[SevenNet-0+D3(BJ) (machine-learned potential)] CSe2 (space group Pnma) (remark: doubtful: it relaxed to a cell whose proportions differ from the given one's by over 8%): volume per atom = 30.1 Å^3/atom
[r2SCAN] Ag4SeF2 (space group P2/m): near-Fermi-level density of states (DOS, window half-width ≈ 0.2 eV) = 0.130 states/eV per atom, energy relative to the I4/mmm phase = -70.00 meV per atom
[r2SCAN] CoIrSi4 (space group P4/mmm): mass per unit volume = 7.295 g/cm3, average distance from each atom to its closest neighbor = 2.330 Å, cell parameter a = 3.802 Å, unit cell dimension c = 5.725 Å, ⟨d_NN⟩ (Ir site, 8-fold coordination) = 2.459 Å
[r2SCAN] Ag2 Cl6 Na1 Sc1 (space group R3), at 3 GPa: calculated bandgap energy = 3.15 eV
[PBEsol] B4 Co1 Fe4 Pd3 (space group Amm2): near-Fermi-level density of states (DOS, window half-width ≈ 0.4 eV) = 0.681 states/eV per atom, spin polarization near E_F = -34.84 %, maximum local spin moment = 2.457 μB
[PBEsol] inverse Heusler Fe2CoSi (space group F-43m), +3% biaxial strain in the (001) plane: net magnetization = 1.23 Bohr magnetons per atom [measured: unstrained Fe2CoSi (F-43m): saturation moment per atom = 1.22 μB (polycrystal, 5 K, SQUID magnetometry at 5 T)]
[PBEsol] Bi1 P1 Te1 (space group Pnma): Debye temperature from elastic wave velocities = 182.9 K
[PBEsol] Co6 Ta1 Ti1 (space group Pmm2), +2% (001) biaxial strain: near-Fermi-level density of states (DOS, window half-width ≈ 0.2 eV) = 1.229 states/eV per atom, spin polarization near E_F = -48.93 %, maximum local spin moment = 0.959 μB, strain energy per atom = 10.85 meV per atom, average in-plane normal stress (+ tensile, − compressive) = 7.169 GPa
[MS1] KZn4As3 (space group P4/mmm): calculated bandgap energy = 0.00 eV
[r2SCAN] hexagonal Mn₃Ga: incompressibility = 53 GPa
[PBEsol] Mo7 W5 (space group P2/m), +2% (001) biaxial strain: volume per atom = 15.9 Å^3/atom
[optB88-vdW] Na6 O7 Si2 (space group P2/c), fixed Ag₆Si₂O₇ cell: calculated E_g (direct) = 3.259 eV
[r2SCAN] γ′-TiCo₃, uniaxial strain ε = -1.5% along [111] (remark: doubtful): volume per atom = 11.4 Å^3/atom [measured: unstrained TiCo3 (Pm-3m): volume = 11.80 Å³/atom (diffraction)]
[GLLB-SC] SnHgZn2S4 (space group I-42m): hole effective mass m_h* harmonically averaged over directions = 1.504 m_e
[r2SCAN] Ba1 O5 Pb1 Zr1 (space group C2/c), -0.5% (100) biaxial strain: electron effective mass m* = 0.40 m_e
[PBEsol] Co3Al2 (space group R-3m): net magnetization = 0.51 Bohr magnetons per atom